Relaxed structures from a DFT study of interstitial Ni in MgAl2O4 (Fd-3m)

They can include metastable forms and reference structures, such as a clean host or a free molecule. Learned potentials proposed many of the starting structures, and made any amorphous part.

A periodic cell (Al24Mg12NiO48), relaxed in DD-RSH-CAM with forces of up to 0.15 eV/Å left:
85
Lattice="-8.0847 -4.0424 4.0424 -4.0424 4.0424 8.0847 -4.0424 8.0847 -4.0424" pbc="T T T"
Al -4.03 6.064 -2.04
O -5.932 6.176 -1.931
O -9.969 3.942 -0.1
O -4.129 6.172 -0.135
O -5.902 7.953 -0.137
Al -2.024 1.984 -0.036
Al -8.061 4.046 0.008
Al -6.04 6.072 -0.022
O -3.928 1.9 0.09
O -6.149 4.182 0.095
O -7.939 5.933 0.12
Mg -7.058 1.018 1.031
Mg -11.101 5.088 0.994
Mg -6.865 9.041 1.11
O -3.9 0.08 1.846
O -2.094 1.875 1.83
O -10.212 1.906 1.897
O -7.944 4.172 1.924
O -6.149 5.97 1.897
Al -1.997 -0.009 1.976
Al -3.999 2.028 1.998
Al -6.016 4.098 1.971
Al -8.074 6.067 2.037
O -8.185 -0.133 2.14
O -5.977 2.243 2.1
O -12.212 3.924 2.114
O -4.133 3.954 2.116
Al -10.18 8.031 2.066
O -9.985 6.131 2.206
O -8.153 7.945 2.181
Mg -5.01 -1.143 2.949
Mg -9.148 3.068 2.994
Mg -5.025 7.059 3.052
O -8.246 -1.975 3.897
O -9.994 -0.138 3.91
O -3.726 2.201 3.854
O -5.928 3.999 3.936
O -9.994 7.966 3.933
Al -6.36 2.29 4.001
Al -12.108 4.037 4.029
Al -3.957 4.033 4.028
O -8.191 6.176 3.958
Al -8.066 8.082 4.05
Al -8.106 -0.091 4.054
Ni -4.877 0.846 4.115
O -8.069 1.885 4.134
Al -10.097 6.05 4.064
O -7.956 9.989 4.14
O -10.224 4.148 4.175
O -12.016 5.946 4.17
O -6.148 8.202 4.154
O -6.275 -0.29 4.26
Mg -11.092 1.01 5.027
Mg -11.11 9.097 5.038
Mg -7.093 5.08 5.084
O -3.911 4.122 5.929
O -7.958 8.199 5.942
O -8.042 0.088 5.973
O -6.308 1.917 5.979
O -12.02 4.16 5.959
O -10.212 5.951 5.96
Al -8.148 1.985 6.108
Al -10.117 4.038 6.075
Al -12.094 6.075 6.082
Al -14.127 8.084 6.067
O -10.015 2.135 6.187
O -8.224 3.918 6.163
O -13.976 6.2 6.219
O -5.95 6.179 6.151
O -12.212 7.988 6.189
Mg -5.058 2.994 7.034
Mg -9.152 -1.061 7.092
Mg -9.083 7.083 7.069
O -8.222 2.134 7.988
O -10 3.93 7.977
O -12.211 6.192 7.991
Al -10.108 2.025 8.095
Al -8.078 4.031 8.064
O -6.179 4.125 8.144
Al -14.125 6.074 8.1
O -10.161 0.154 8.206
O -11.999 1.892 8.2
O -10.237 1.879 9.984
Al -12.132 1.992 10.098
Al -14.132 4.038 10.098

A periodic cell (Al24Mg12NiO48, charge +3, atomic moments summing to 1 μB), relaxed in r2SCAN with forces of up to 0.10 eV/Å left:
85
Lattice="-8.0847 -4.0424 4.0424 -4.0424 4.0424 8.0847 -4.0424 8.0847 -4.0424" pbc="T T T"
Al -4.11 6.067 -2.034
O -6.03 6.174 -1.911
O -4.289 6.235 -0.152
Al -1.982 2.021 -0.063
O -10.044 3.876 -0.113
O -6.011 8.089 -0.105
Al -8.105 4.021 0.02
Al -6.14 6.031 -0.007
O -3.879 1.941 0.119
O -6.179 4.124 0.129
O -8.006 5.94 0.144
Mg -7.065 1.035 1.022
Mg -11.156 5.056 1.029
Mg -7.262 8.898 1.18
O -3.914 0.143 1.899
O -7.961 4.11 1.926
O -6.185 5.947 1.918
Al -10.112 0.015 2.04
Al -2.032 -0.039 1.993
O -10.257 1.908 1.993
Al -4.037 2.021 1.986
O -2.069 1.956 2.033
Al -6.045 4.051 2.021
O -8.203 -0.069 2.149
O -12.283 3.923 2.123
O -4.034 3.951 2.132
Al -8.124 5.996 2.072
Al -10.131 8.051 2.069
O -5.884 2.137 2.174
O -10.031 6.127 2.167
O -8.276 7.869 2.242
Mg -5.022 -1.004 3.023
Mg -9.112 3.053 3.059
Mg -5.068 7.082 3.055
O -8.172 -1.883 3.92
O -3.82 2.174 3.92
O -5.877 3.905 3.938
Al -8.008 0.023 4.019
Al -12.151 4.031 4.034
Al -10.109 6.065 4.044
O -8.211 6.122 3.983
O -10.025 7.947 3.98
O -9.975 -0.104 4.096
O -7.956 1.946 4.145
Al -6.118 2.034 4.052
Al -4.03 4.115 4.066
Al -8.118 8.042 4.108
O -6.099 0.151 4.15
O -10.276 4.154 4.154
O -12.145 5.934 4.161
O -6.193 8.214 4.165
O -7.981 9.979 4.156
Mg -11.273 1.154 4.915
Mg -11.181 9.061 5.042
Mg -7.039 5.041 5.059
O -7.905 0.165 5.924
O -6.1 1.941 5.938
O -3.903 4.183 5.947
O -10.258 5.952 5.943
O -14.041 6.184 5.906
O -12.029 4.126 5.954
O -7.98 8.202 6.001
Al -8.01 2.072 6.062
Al -10.122 4.05 6.051
Al -12.117 6.049 6.102
O -9.981 2.016 6.164
O -8.209 3.943 6.159
O -5.94 6.212 6.169
O -12.261 7.961 6.217
Mg -9.712 -0.151 6.256
Mg -5.016 3.064 7.089
Mg -9.11 7.053 7.067
O -9.989 3.964 7.948
Ni -9.932 -1.901 7.996
O -8.178 2.175 7.961
O -12.305 6.136 7.976
Al -10.077 2.094 8.104
Al -8.07 4.067 8.073
O -10.167 0.11 8.165
O -11.981 1.942 8.199
O -6.147 4.202 8.2
Al -14.176 6.058 8.223
O -10.187 1.932 9.984
Al -10.095 0.052 10.137
Al -12.101 2.057 10.107

A periodic cell (Al24Mg12NiO48, charge +1, atomic moments summing to 1 μB), relaxed in r2SCAN with forces of up to 0.10 eV/Å left:
85
Lattice="-8.0847 -4.0424 4.0424 -4.0424 4.0424 8.0847 -4.0424 8.0847 -4.0424" pbc="T T T"
Al -4.053 6.059 -2.036
O -5.963 6.173 -1.927
O -9.99 3.946 -0.076
O -4.163 6.178 -0.134
O -5.992 7.955 -0.098
Al -2.027 2.012 -0.02
Al -8.084 4.05 0.01
Al -6.074 6.04 -0.034
O -3.941 1.91 0.068
O -6.167 4.174 0.119
O -7.982 5.938 0.12
Ni -7.809 8.689 0.389
Mg -7.072 0.996 1.005
Mg -11.139 5.056 1.009
O -3.957 0.105 1.859
O -10.21 1.882 1.902
O -2.16 1.904 1.882
Al -4.077 2.059 1.95
O -7.967 4.165 1.931
O -6.18 6.066 1.917
Mg -6.205 8.401 1.887
Al -2.047 0.003 1.982
Al -6.06 4.064 2.018
Al -8.128 6.021 2.038
O -8.195 -0.13 2.112
O -5.995 2.167 2.087
O -12.259 3.934 2.126
O -4.171 3.995 2.099
O -10.024 6.164 2.141
O -8.188 7.907 2.152
Mg -5.059 -1.031 3.013
Mg -9.11 3.035 3.026
Mg -4.914 6.87 3.176
O -4.238 2.241 3.802
O -8.202 -1.914 3.934
O -10.004 -0.117 3.909
O -5.972 3.986 3.917
O -10.01 7.969 3.929
Al -8.105 -0.007 4.035
Al -6.126 2.07 4.001
Al -12.124 4.037 4.01
Al -10.13 6.049 4.05
O -8.23 6.155 3.954
O -6.161 8.175 4.022
O -6.19 0.117 4.14
O -8.008 1.911 4.139
Al -4.015 4.023 4.056
Al -8.123 8.064 4.072
O -10.248 4.125 4.177
O -12.024 5.936 4.169
O -7.969 9.974 4.156
Mg -11.111 1.014 5.017
Mg -11.127 9.099 5.041
Mg -7.096 5.048 5.072
O -8.004 0.096 5.95
O -6.191 1.898 5.925
O -7.958 8.176 5.938
O -12.169 4.134 5.969
O -3.92 4.124 5.976
O -10.238 5.919 5.97
Al -6.115 -0.009 6.064
Al -8.103 2.008 6.053
Al -10.117 4.017 6.076
Al -12.102 6.114 6.088
O -5.938 6.169 6.146
Al -14.147 8.061 6.069
Al -6.051 8.063 6.058
O -10.026 2.123 6.178
O -8.219 3.916 6.16
O -13.993 6.203 6.229
O -12.213 7.989 6.19
Mg -5.046 2.988 7.049
Mg -9.125 -1.058 7.078
Mg -9.112 7.077 7.065
O -8.191 2.121 7.957
O -10.017 3.903 7.966
O -12.219 6.193 8.004
Al -10.063 1.98 8.107
Al -8.088 4.033 8.056
Al -14.135 6.115 8.12
O -10.188 0.081 8.205
O -6.172 4.143 8.16
O -11.93 1.832 8.278
O -10.19 1.878 10.018
Al -12.099 1.984 10.147
